Computed values

We ran LDA on orthorhombic FeS2 (at 5 GPa) and found that its calculated VBM–CBM gap is 0.96 eV.

Measurements on KLaS2 (R-3m) find an optical gap of 3.82 eV (at room temperature, from the photoluminescence excitation spectrum, on a lightly Eu-doped single crystal). We ran GW (G₀W₀@PBEsol) on KLaS2 (R-3m) and found that its calculated VBM–CBM gap is 4.02 eV.